First-principles data

Crystal & Symmetry & Case & experimental value & Method & Remark & Result \\
\hline
SnGeSeTe & R$\bar{3}$m & R-3m order with 38% unlike pairs & - & SOGGA & doubtful: it includes the strain energy of another functional's geometry & total energy with respect to the R$\bar{3}$m configuration with 25% unlike-atom pairs 0.084 meV per atom \\
ZrAl$_{4}$GeS$_{10}$ & Amm2 & +1% biaxial strain in the (100) plane, other dimensions held & - & GLLB-SC & - & calculated band gap 1.45 eV \\
AlIn3N4 & Amm2 & - & - & PBEsol & - & calculated band gap 0.37 eV \\
GaVO4 & I41/a & - & - & PBEsol & doubtful: a label or description may not fit the structure that was computed & volume per atom 12.0 Å³ per atom \\
SrAl2O4 & P21 & -0.5% biaxial strain in the (010) plane & unstrained SrAl2O4 (P21): volume = 13.71 Å³/atom (diffraction) & r²SCAN & - & volume per atom 13.6 Å³ per atom \\
Cu$_{3}$SiTe$_{4}$ & I$\bar{4}$2m & - & - & PBEsol+D3(BJ) & - & mean density of states in a window of roughly ±0.2 eV centred on E$_{F}$ 0.456 states/eV per atom \\
Ag$_{2}$Cs$_{4}$PAs & Amm2 & - & - & HSE06 & - & longest center-to-vertex distance in the Cs coordination polyhedron 4.451 Å \\
MgCoCuZn & Pmmm & - & - & r²SCAN & doubtful: a missing or small moment may come from starting with too little spin, or none & mean density of states in a window of roughly ±0.2 eV centred on E$_{F}$ 0.502 states/eV per atom; mean Fermi speed 3.547 10⁵ m/s \\
InTlB$_{2}$O$_{6}$ & R$\bar{3}$ & -3% biaxial strain in the (11-20) plane & - & LDA & - & volume per atom 10.5 Å³ per atom \\
AlGaCo & P4$_{2}$/mmc & - & - & PBEsol+DMFT & - & largest paramagnetic-state d-shell local moment at long times 0.124 Bohr magnetons; largest unscreened (instantaneous) d-shell local moment 1.341 Bohr magnetons; quasiparticle mass enhancement 1.223 \\
tetragonal MoFeSr$_{2}$O$_{6}$ & I4/mmm & - & volume = 12.28 Å³/atom (diffraction) & r²SCAN & - & volume per atom 12.3 Å³ per atom \\
ZnPt$_{2}$Sc & Fm$\bar{3}$m & - & - & mBEEF & - & volume per atom 15.7 Å³ per atom \\
AlCoFe$_{2}$C & P4/mmm & at 6 GPa & - & PBEsol+DMFT & - & calculated band gap 0.00 eV \\
Ru9Pt & P-6m2 & at 10 GPa & - & r²SCAN & - & mean density of states in a window of roughly ±0.2 eV centred on E$_{F}$ 0.816 states/eV per atom \\
Fe$_{2}$Zr$_{2}$GeSb & I$\bar{4}$2d & spins alternating (001) planes & - & r²SCAN & - & net spin moment 0.00 μ_B/atom \\
Pt10CoNi & P2/m & - & - & r2SCAN+rVV10 & not the ground state & net spin moment 0.45 μ_B/atom \\
G-phase Al$_{12}$Mn & - & +1.5% biaxial strain in the (001) plane, other dimensions held & - & MACE-MPA-0 (machine-learned potential) & - & E(ε) − E(0) 3.760 meV per atom; average of the two in-plane principal stresses (tension taken as positive) 2.458 GPa \\
CdHgSTe & P3m1 & +0.5% biaxial strain in the (11-20) plane & - & WC & - & calculated band gap 0.00 eV \\
4H-SiC & - & started as P63mc (form 2) & SiC (R3m): volume = 10.34 Å³/atom (diffraction) & MS-B86bl & - & volume per atom 10.5 Å³ per atom \\
cinnabar (HgS) & P3$_{2}$21 & +1.5% biaxial strain in the (11-20) plane & unstrained HgS (α (cinnabar), P3121): band gap = 2.03 eV (298 K, direct) & LDA & - & calculated smallest direct gap 1.607 eV \\
CaCuFeGe2 & I-4m2 & - & - & r²SCAN & not the ground state; doubtful & volume per atom 17.4 Å³ per atom \\
IrCo$_{3}$Ge$_{4}$ & C2/m & - & - & MACE-MPA-0 (machine-learned potential) & - & volume per atom 13.9 Å³ per atom \\
Hg4Zn2S3Te3 & P3m1 & at 6 GPa & - & SOGGA & - & volume per atom 25.0 Å³ per atom \\
BiSCl & P3m1 & - & BiSCl (Pnma): band gap = 1.89 eV (experimental value quoted from Springer Materials) & HSEsol & - & calculated band gap 2.23 eV \\
CsHI2 & I4/mcm & -1% uniaxial strain along [100] & - & r²SCAN & - & volume per atom 42.8 Å³ per atom \\
CoAg6Al & P4/mmm & +2.25% biaxial strain in the (001) plane & - & PBEsol & - & mean density of states in a window of roughly ±0.4 eV centred on E$_{F}$ 0.614 states/eV per atom; highest spin magnetic moment among all atomic sites 1.669 Bohr magnetons; E(ε) − E(0) 4.928 meV per atom; average of the two in-plane principal stresses (tension taken as positive) 2.004 GPa \\
ordered Cd$_{0.2}$Hg$_{0.8}$Se & I$\bar{4}$ & - & - & PBEsol & - & ΔE$_{f}$ -0.27 eV atom⁻¹ \\
PtSn$_{2}$ZrSe$_{8}$ & P2/m & - & - & PET-OMat-S+D3(BJ) (machine-learned potential) & without LO-TO splitting & maximum zone-center phonon frequency (no LO-TO splitting) 233 cm^-1 \\
CoMn & P4/mmm & - & - & HSE06 & doubtful: the cells may be in different spin or electronic states, so their differences needn't come from the stated change & bulk modulus B$_{0}$ 90 GPa \\
ZnCd$_{3}$S$_{2}$Te$_{2}$ & R3m & - & - & r²SCAN & - & density ρ 5.266 g/cm^3; average distance from each atom to its closest neighbor 2.542 Å; unit-cell edge length a 4.315 Å; cell length c 42.35 Å; mean Zn-site bond distance (CN = 4) 2.568 Å \\
ordered ZnSe$_{0.5}$Te$_{0.5}$ & R3m & R3m order with 12% unlike pairs & - & PET-OMat-S (machine-learned potential) & - & total energy with respect to the R3m configuration with 25% unlike-atom pairs -0.719 meV per atom \\
Be$_{3}$MgSe$_{4}$ & P$\bar{4}$3m & +1.5% biaxial strain in the (001) plane & - & PBEsol & - & calculated band gap 2.45 eV \\